r²SCAN, with independent particles gives HfFeGe (P-62m) a film's extinction coefficient k at 365 nm of 2.26 and a film's refractive index n at 365 nm of 2.80.
DFT (r2SCAN) predicts that Sr2AmZrO6 (P4/mmm) has a volume of 15.4 Å³/atom.
r²SCAN, from the optical spectrum gives ScNi4Zn (F-43m) a plasma energy of the free electrons of 4.03 eV.
r²SCAN0 gives trirutile-type lithium hexafluorotitanate (remark: without LO-TO splitting) a highest zone-center phonon of 736 cm-1.
Boltzmann equation in r²SCAN, with La's mass set to 40 predicts that double perovskite lanthanum magnesium titanate (temperature: 300, grain: 20, mass of: La, mass: 40.0) has a share of the lattice thermal conductivity that is tunnelling between modes at 300 K by the Boltzmann equation in r2SCAN, with one element's mass changed of 14.00 %, a share of the heat-carrying phonons' scattering that is by four-phonon collisions at 300 K by the Boltzmann equation in r2SCAN, with one element's mass changed of 7.0 %, a free path beyond which half of the heat is carried at 300 K by the Boltzmann equation in r2SCAN, with one element's mass changed of 29.4 nm, a lattice thermal conductivity along a at 300 K by the Boltzmann equation in r2SCAN, with one element's mass changed of 6.30 W/(m K), a lattice thermal conductivity along b at 300 K by the Boltzmann equation in r2SCAN, with one element's mass changed of 5.27 W/(m K) and a lattice thermal conductivity along c at 300 K by the Boltzmann equation in r2SCAN, with one element's mass changed of 6.04 W/(m K).
the Boltzmann equation for a metal (r²SCAN, scaled by Ziman's formula, with PBEsol's spin-orbit correction) gives Hf2GeC MAX phase a phonon-limited resistivity at 77 K by Ziman's formula of 5.46 μΩ cm.
DFT (r2SCAN) gives Dy9B5S21 (R3) a density of 5.31 g/cm³ and an energy above competing phases of 23 meV/atom.
DFT (r2SCAN) gives Li3ZnNb4O12 (P1) a volume of 10.8 Å³/atom.
time-dependent LDA predicts that vacancy-ordered double perovskite Cs2WCl6 (Fm-3m) has a main peak of electron energy loss by TDDFT of 22.8 eV.
phonons alone in r²SCAN, at 300 K gives Sc5O7 (C2/m) a mean free path of electrons at 300 K in r2SCAN of 7.0 nm.
r²SCAN+rVV10 predicts that BaSrTi2O6 (I4mm) has a formation energy of -3.50 eV/atom.
DFT (r2SCAN) predicts that GaAl2N3 (Cmc21) has a computed least direct gap of 3.99 eV. Measurements on GaAl2N3 (alloy, P63mc) find a band gap of 4.87 eV (film, optical transmittance and reflectance).